Computed values

D019 Ti3Ga (P6_3/mmc); GGA-PBEsol; stiffness matrix element C44: 60.07 GPa; Poisson's ratio ν_H in the Hill approximation: 0.309; polycrystalline longitudinal elastic wave velocity v_l: 6.020 km/s; transverse wave speed c_T in a polycrystalline solid: 3.164 km/s; elastic Debye temperature θ_D: 420.2 K; vs lab value: Debye temperature = 430 K (polycrystal, calorimetric, specific heat)
intermetallic Li2AgBi (Fm-3m); GGA-PBE; V/N: 19.1 Å³/atom; vs lab value: Li2AgBi (F-43m): volume = 19.10 Å³/atom (diffraction)